Calculated properties

Experiment gives bulk SnS (Pnma) a band gap of 1.06 eV (single crystal, XPS and inverse photoemission).
Q: What does DFT-HSE06 give for α-SnS (010) (10.1 Å thick layer)?
A: The theoretical band-gap energy is 1.4 eV.

Measurements on Cd (phase not stated) find a mean surface energy of 0.67 J/m² (573 K).
Q: What does DFT-PBEsol give for the (0001) surface of hcp Cd [P63/mmc] (11.3 Å film)?
A: The E_surf is 0.3 J/m^2.

Task: estimate the MACE-MPA-0 (machine-learned potential) result for GaAlSbBi [R3m].
Answer: bulk modulus B 50 GPa

Q: What does PW91 give for a substitutional Cu impurity at the Pt site (CuPt) (next to 4 Ni, 4 Pd and 4 Pt) in tetragonal PdCoPt3Ni3 [P-4m2] (Cu doping level: 8.33%)?
A: The D(E) averaged from about 0.4 eV below to about 0.4 eV above EF is 1.238 states/eV per atom, the spin polarization P close to the Fermi level is -49.76 %, the M_tot per cell is 20.93 μ_B and the largest local magnetic moment (spin contribution) is 1.913 μ_B.

Task: estimate the DFT-PBEsol result for zinc blende SiGe (110) [F-43m] (H-capped slab of thickness 21.8 Å).
Answer: E_vac − E_VBM 4.3 eV

Task: estimate the PET-MAD-S 1.6 (machine-learned potential) result for monoclinic Ca2Mg4As3N [Cm].
Answer: volume 21 Å3/atom

Task: estimate the rev-vdW-DF2 result for a neutral missing Hf atom (VHf) (next to 6 Se) in hexagonal HfSSe [P-6m2] (24-atom simulation cell).
Answer: D(E) averaged from about 0.4 eV below to about 0.4 eV above EF 0.304 states/eV per atom

Task: estimate the DFT-PBEsol result for the (11-20) surface of CoCuSi4 [R-3m] (3.8 Å film).
Answer: D(E) averaged from about 0.2 eV below to about 0.2 eV above EF 0.384 states/eV per atom

Task: estimate the PET-MAD-S 1.6 (machine-learned potential) result for RuCoSi2 [P4/mmm].
Answer: volume 11 Å3/atom

Task: estimate the HSE06@PBE result for a two-dimensional crystal of rhombohedral InGaSe2 [R3m] (3-layer slab).
Answer: theoretical minimum direct band gap 1.375 eV

Task: estimate the WC result for a neutral missing Se atom (VSe) (6-fold site) in a sheet of Sb2Se2Te (-1.5% in-plane biaxial strain, 35-atom supercell) (remark: doubtful).
Answer: electron affinity 4.7 eV

Experimentally, BAs (cubic, F-43m) has a band gap of 2.1 eV (single crystal, (110) face, approximate, interior of cleaved surface, p-type, possible tip-induced band bending, scanning tunnelling spectroscopy).
Q: What does DFT-PBE give for zinc blende BAs (110) (15.2 Å thick layer)?
A: The theoretical band-gap energy is 0.4 eV.

Experimentally, InN (P63mc) has a volume of 15.39 Å³/atom (diffraction).
Task: estimate the MS2 result for rock salt InN [Fm-3m].
Answer: volume 13 Å3/atom

Q: What does PBE0 give for a substitutional C impurity at the N site (CN) (next to 6 Sc) in monoclinic YSc4N5 [C2/m] (1/15 substitution)?
A: The theoretical widest DOS gap near the Fermi level EF is 0.547 eV and the theoretical HOMO-LUMO gap is 0.000 eV.

Task: estimate the DFT-PBE result for a neutral missing Ga atom (VGa) in rhombohedral GaBP2 [R3m] (in-plane biaxial strain of +1%, (0001) orientation (pseudocubic {111}), 28-atom simulation cell) (remark: doubtful).
Answer: M_tot per cell 0.242 μ_B and largest local magnetic moment (spin contribution) 0.033 μ_B

Q: What does HSE06@PBE give for monoclinic InGaAl6P6As2 [Cm]?
A: The theoretical band-gap energy is 2.1 eV.

Task: estimate the DFT-PBEsol result for a (101) film of NiFe (about 10 Å thick, with Mn for the outermost Fe) (remark: doubtful: the result may have an error that comes from the set-up or the analysis).
Answer: distance from a substituted site to the nearest host atom in the film 2.482 Å

Task: estimate the DFT-PBE result for orthorhombic CoCuSi2 (010) [Pmc2_1] (5.8 Å thick layer).
Answer: D(E) averaged from about 0.2 eV below to about 0.2 eV above EF 0.647 states/eV per atom

Task: estimate the DFT-PBEsol result for orthorhombic Hf2GeSiO8 [Imm2].
Answer: hole effective mass (harmonic mean over directions) 1.786 m0 and Γ-point frequency of the computational cell's topmost phonon branch 853.2 cm⁻¹

Q: What does PBE0@PBE give for monoclinic Cd3Ga2GeO8 [Cm]?
A: The theoretical band-gap energy is 2.4 eV.

Task: estimate the DFT-PBE result for a neutral Ge interstitial in SiGe7 [Cm] (32-atom cell).
Answer: largest displacement of a host atom 0.162 Å

Task: estimate the DFT-PBEsol result for trigonal Cs2TiF6 [P-3m1].
Answer: theoretical band-gap energy 5.0 eV

Task: estimate the WC result for orthorhombic In2Ga3P5 [Imm2].
Answer: CBM effective mass 0.07 m0

Task: estimate the optB88-vdW result for a two-dimensional crystal of monoclinic Hf3S5Se [Cm] (2-layer slab).
Answer: E_vac − E_VBM 6.3 eV

Task: estimate the LDA+SOC result for a two-dimensional crystal of rhombohedral BiSbTe3 [R3m] (1L nanosheet) (remark: doubtful: the gap is so narrow that the bands may be inverted).
Answer: hole effective mass (harmonic mean over directions) 0.595 m0

Experimentally, Fe (δ, Im-3m) has a mean surface energy of 2.08 J/m² (polycrystal).
Q: What does MACE-MPA-0 (machine-learned potential) give for bcc Fe (110) [Im-3m] (22.0 Å thick layer)?
A: The E_surf is 2.3 J/m^2.

Task: estimate the DFT-r2SCAN result for MgIn2S4 [Fd-3m].
Answer: E_f -1.1 eV per atom

Q: What does PBEsol+D3(BJ) give for chalcopyrite BeSnAs2 (110) [I-42d] (11.9 Å thick layer) (remark: doubtful: it includes the strain energy of another functional's geometry)?
A: The E_surf is 1.1 J/m^2.

Task: estimate the DFT-PBEsol result for a neutral missing F atom (VF) in quartz-type BeF2 [P3_121] (27-atom simulation cell).
Answer: M_tot per cell 1 μ_B and largest local magnetic moment (spin contribution) 0.156 μ_B

Q: What does DFT (LDA) give for NiAs-type TiAs (11-20) (7.2 Å thick layer)?
A: The work function φ is 4.4 eV.

Task: estimate the r²SCAN+D3(BJ) result for a sheet of Sn3S2Se4 [C2/m] (1 layer).
Answer: electron affinity 5.2 eV

Task: estimate the DFT (LDA) result for the (100) surface of PdSi [P4/nmm] (13.6 Å film) (remark: doubtful: it includes the strain energy of another functional's geometry).
Answer: E_surf 1.5 J/m^2